First-principles data

According to DFT-r2SCAN, GeNbSi3Ti (C2) has a density of states N(E) averaged over approximately E_F ± 0.2 eV of 0.246 states/eV per atom. According to DFT-PBEsol, Zn substituting for In in AgInAsCl (I212121) (1 in 8) has a computed electronic gap between occupied and empty levels of 0.000 eV. According to DFT-PBEsol, Hg incorporated on the Ga sublattice in Ga2S2Te (I4_1md) (1 in 12) has a substitution energy of 1.85 eV. At the DFT-PBEsol level, Ag3CsS2 (C2/m) shows a V/N of 23.1 Å3/atom. As measured, Ag3CsS2 (C2/m) has a volume of 24.09 Å³/atom (diffraction). According to DFT-PBE, the (11-20) surface of Mg4CdS5 (R3m) (8.1 Å film) has a computed band gap E_g of 2.69 eV. According to rev-vdW-DF2, ZrNCl (R-3m) has a hole eff. mass (directional harmonic avg.) of 0.932 m₀. At the RPBE level, the (100) facet of ordered W0.5Mo0.5Si2 (C2/m) (12.2 Å film) shows a workfunction of 4.30 eV. At the DFT-r2SCAN level, the (110) facet of H6LiNaSi (F-43m) (5.0 Å film) shows an E_vac − E_VBM of 5.19 eV. At the DFT-PBEsol level, B incorporated on the C sublattice in CNNbZr (P4/mmm) (under +3.6% of biaxial strain in the (001) plane (on the ordered crystal's own axes), 1 in 8) shows a density of states N(E) averaged over approximately E_F ± 0.4 eV of 0.372 states/eV per atom. According to revPBE, the (001) surface of rock-salt ScN (Fm-3m) (4.5 Å film) has a CBM depth below vacuum of 2.68 eV. At the DFT-PBEsol level, a (001)-cut slab of ClK (about 12 Å thick, with Na for the outermost K) shows an average nearest-neighbor distance ⟨d_NN⟩ of 2.883 Å, a height difference Δz between the highest and lowest atoms of 9.086 Å and a d_NN between a substituted site and the rest of the film of 2.768 Å. According to DFT-r2SCAN, the (11-20) surface of PbSnSSe (P3m1) (8.2 Å film) (remark: doubtful: it includes the strain energy of another functional's geometry) has a surface energy γ of 0.23 J m⁻². At the vdW-DF level, Hg incorporated on the Ag sublattice in chalcopyrite AgAlTe2 (12.5% Hg) (remark: doubtful) shows a total spin magnetic moment of the cell of 0.437 Bohr magnetons and a maximum local spin moment of 0.121 Bohr magnetons. At the r2SCAN+rVV10 level, a neutral S interstitial in Mg2SSe (P-4m2) (32-atom cell) shows a computed widest DOS gap near the Fermi level E_F of 3.033 eV and a computed electronic gap between occupied and empty levels of 3.033 eV. According to PET-MAD-S 1.6+D3(BJ) (machine-learned potential), a nanosheet of Cl18Pb2SiZn3 (remark: doubtful: the cell and its end members may not have kept one structure) has a ΔE_mix vs. isostructural 2D ZnPbCl6 and 2D ZnSiCl6 of 0.815 meV per atom. According to DFT (LDA), GeO6SnZn2 (C2/m) has a hole eff. mass (directional harmonic avg.) of 3.511 m₀ and a ΔE_mix vs. C2/m ZnSnO3 and C2/m ZnGeO3 of 2.123 meV per atom.